At the r²SCAN+D3(BJ) level, tetragonal CHN (at 1.5 gigapascals) shows a volume of 11 Å^3/atom.
According to vdW-DF2, SnAu (P6/mmm) has a volume of 29 Å^3/atom. In the lab, SnAu (P63/mmc) shows a volume of 22.35 Å³/atom (diffraction).
According to TPSS, Pb2BeMgP2As2 (P1) has a volume of 25 Å^3/atom.
According to r2SCAN, Hf2PdSi2 (Immm) (at 3 GPa) has a volume of 16 Å^3/atom.